Benchmark for C3H7N5O6 (P-1)

Volume
- calculated, r²SCAN+rVV10: 8.96 Å³/atom
- experiment: 9.56 Å³/atom (150 K, diffraction)